## Rh2O3(II)-type Fe2O3 (Pbcn)
r2SCAN+U results
Pugh's ratio B/G: 2.24
longitudinal sound velocity: 7.98 km/s
shear sound velocity: 4.22 km/s
mean sound velocity v_m: 4.72 km/s
Debye temperature θ_D: 655 K
minimal lattice thermal conductivity (k_min): 2.0 W/mK
experiment: Fe2O3 (R-3c): transverse speed of sound 4.16 km/s (isotropic average); Fe2O3 (corundum, R-3c): longitudinal speed of sound 7.901 km/s (ceramic, ultrasonic measurement); Fe2O3 (hematite, R-3c): Debye temperature 660 K (from elastic constants)

## NaMoP2O7 (P2_1/c)
r2SCAN+U results
B_0: 68 GPa

## lanthanum actinium thorium antimonide LaAcTh2Sb4 (P2/m)
r2SCAN+rVV10 results
N(E_F): 0.47 per eV per atom

## K2CeI4Br2 (C2/m)
r2SCAN+rVV10 results
NN Ce–Br separation: 2.77 Å
NN Ce–I separation: 3.01 Å
NN K–Br separation: 3.28 Å

## yttrium palladium sulfide Y5PdS4 (C2/m)
r2SCAN results
single-crystal elastic constant C46: -15.1 GPa

## Ni2Rh6Zn (C2/c)
r2SCAN results
magnetisation μ_0M: 0.45 T
spin polarization P at the Fermi energy: -5 %

## lanthanum silver silicide La2AgSi (Amm2)
r2SCAN results
remark: metallic, and in good metals electrons carry most of the heat
Pugh's ratio B/G: 2.32
longitudinal sound velocity: 3.82 km/s
shear sound velocity: 2.00 km/s
mean sound velocity v_m: 2.24 km/s
Debye temperature θ_D: 220 K
minimal lattice thermal conductivity (k_min): 0.47 W/mK

## cesium rubidium osmium oxide Cs2RbOsO4 (C2), Os-189 Mossbauer data
r2SCAN results
osmium isomer shift δ_IS (rel. to Ir-189 source): -2.89 mm/s

## C20H20O6 (P-1)
r2SCAN+rVV10 results
energy spacing of the two uppermost valence bands: 0.00 eV

## Sr2Hf3S8 (C2/m)
r2SCAN+rVV10 results
number of electrons in occupied 5d states per Hf atom: 2.6
number of electrons in occupied 3p states per S atom: 4.9
barycentre of the filled part of the S 3p band referenced to the valence band edge E_v: -1.96 eV

## Ti3V4Mo2 intermetallic (C2/m)
r2SCAN results
log-log slope of magnetic moment versus volume: 6.45
bulk modulus B: 146 GPa

## gadolinium iron garnet (Gd3Fe5O12)
r2SCAN+U results
NN Fe–O separation: 1.87 Å
NN Gd–O separation: 2.38 Å

## Y2ScPdGa3Ge2 (Amm2)
r2SCAN results
number of electrons in occupied 4d states per Y atom: 2.2
centre of gravity of the occupied Y 4d states with respect to the Fermi energy: -2.84 eV
number of electrons in occupied 3d states per Sc atom: 1.8
centre of gravity of the occupied Sc 3d states with respect to the Fermi energy: -2.20 eV
number of electrons in occupied 4d states per Pd atom: 9.2
centre of gravity of the occupied Pd 4d states with respect to the Fermi energy: -4.08 eV

## ZnPu2F8 (C2/m)
r2SCAN results
net magnetization: 0.00 μB/atom

## Sc8PtGa2 (C2/m)
r2SCAN results
total DOS at the Fermi energy calculated with SOC: 0.84 per eV per atom

## Mg2IrBi intermetallic (P4/mmm)
r2SCAN results
magnesium electric field gradient (V_zz): 1.26 ×10²¹ V/m²
Mg-site field-gradient asymmetry parameter: 0.00
magnitude of C_Q(Mg): 6.07 MHz
highest pure quadrupole resonance frequency of magnesium: 1.82 MHz
bismuth electric field gradient (V_zz): -25.1 ×10²¹ V/m²
Bi-site field-gradient asymmetry parameter: 0.00